Calculated properties

We ran PET-OMat-S (machine-learned potential) on PbSi₅C₅Sn (P3) and found that its volume is 14 Å³ per atom. We ran PET-OMat-S (machine-learned potential) on BiCuSeO (P4/nmm) (-1% biaxial strain in the (110) plane) and found that its volume is 18 Å³ per atom. We ran DFT-PBEsol on PdNi6Al (P4/mmm) and found that its volume is 11 Å³ per atom. When Sc₂Pt₈SnSb (R3m) (at 3 GPa) is calculated with DFT-PBEsol, the volume is 17 Å³ per atom. We ran rSCAN on ScNbO4 (P-4m2) (at 9 GPa) and found that its volume is 10 Å³ per atom. We ran DFT-PBEsol on SnCdTe2 (R-3m) (at 3 GPa) and found that its volume is 27 Å³ per atom. When Sn4PbGe3 (Pm) is calculated with MACE-MPA-0 (machine-learned potential), the volume is 31 Å³ per atom. When potassium tetrathioantimonate (I4̄3m) is calculated with PET-MAD-S 1.6 (machine-learned potential), the volume is 29 Å³ per atom. When K3SbS4 (Cmc21) is measured, the volume is 29.12 Å³/atom (diffraction). When AlSn (P-6m2) (-3% uniaxial strain along [0001]) is calculated with DFT-PBE, the volume is 25 Å³ per atom. We ran rev-vdW-DF2 on HfSiCSn (R3m) and found that its volume is 18 Å³ per atom. When corundum-type titanium sesquioxide (+0.5% uniaxial strain along [0001]) is calculated with DFT-PBEsol, the volume is 10 Å³ per atom. When unstrained Ti2O3 (R-3c) is measured, the volume is 10.53 Å³/atom (diffraction). When PbSiGe₂ (P3m1) (-2.25% uniaxial strain along [0001]) is calculated with DFT-r2SCAN, the volume is 26 Å³ per atom.